compound & method & calculated E$_{gap}$ [eV] & measured \\
\hline
CdI2-type ZrSe$_{2}$ & HSE & 1.05 & band gap 1.2 eV (1T) \\